{"formula": "epsilon-InSe", "case": "As replacing Se (As(Se)) (site 1 of 2), 25% As-doped", "xc": "PBE+D3(BJ)", "lattice parameter a [Å]": 4.056, "lattice parameter c [Å]": 16.21, "doped-site bond distance d_avg, averaged over the 3 nearest neighbours [Å]": 2.630, "volumetric strain based on volume per atom [%]": -1.576}
{"formula": "rutile-type CaBr2(001) slab", "case": "4.4-Å-thick slab", "xc": "r²SCAN", "surface energy [J/m²]": 0.25}
{"formula": "KRbSn2O3", "sg": "R-3m, #166", "case": "neutral Sn-site vacancy (V(Sn)), 28 atoms per supercell, pure elements as reference", "xc": "GGA-PBE", "remark": "doubtful: it includes the strain energy of another functional's geometry", "energy of formation [eV]": 4.15}
{"formula": "ordered KO3Br0.5Cl0.5", "sg": "R3m, #160", "case": "Se replacing Cl (Se(Cl)), 1 of 4 replaced", "xc": "r²SCAN", "substitution energy E_sub [eV]": -1.68}
{"formula": "cubic BaTiO3", "sg": "Pm-3m", "xc": "r²SCAN", "remark": "doubtful", "reciprocal of the direction-averaged inverse hole effective mass [mₑ]": 1.190}
{"formula": "TiSnSe4", "sg": "P2/m, #10", "case": "As replacing Se (As(Se)) (next to 1 Sn and 2 Ti), 1 of 16 replaced", "xc": "LDA", "electronic density of states near the Fermi level (within about 0.4 eV) [states/eV per atom]": 0.329}
{"formula": "RuVO4(100) slab", "sg": "Cmmm, #65", "case": "6.5-Å-thick slab", "xc": "optB88-vdW", "WF [eV]": 5.30}
{"formula": "Pd2LiBi(110) slab", "sg": "Fm-3m, #225", "case": "9.1-Å-thick slab", "xc": "SevenNet-l3i5 (machine-learned potential)", "surface energy [J/m²]": 0.35}
{"formula": "B1 KBr", "observed": "volume = 35.69 Å³/atom (diffraction)", "xc": "PET-MAD-S 1.6 (machine-learned potential)", "volume per atom [Å^3/atom]": 36.1}
{"formula": "ordered TiS0.25Se1.75", "sg": "Pm, #6", "xc": "PBE+D3(BJ)", "lattice parameter a [Å]": 5.946, "lattice parameter b [Å]": 3.435, "lattice parameter c [Å]": 12.21}
{"formula": "alpha-As2Te3", "sg": "C2/m, #12", "case": "isolated sheet, 2-layer slab", "xc": "r²SCAN+D3(BJ)", "nearest-neighbor distance averaged over all atoms [Å]": 2.702, "thickness between the outermost atoms [Å]": 13.52, "mean layer spacing [Å]": 7.281}
{"formula": "TiCuAl4", "sg": "P4/nmm", "case": "(100) surface, 4.0 Å film", "xc": "GGA-PBE", "surface energy [J/m²]": 1.01}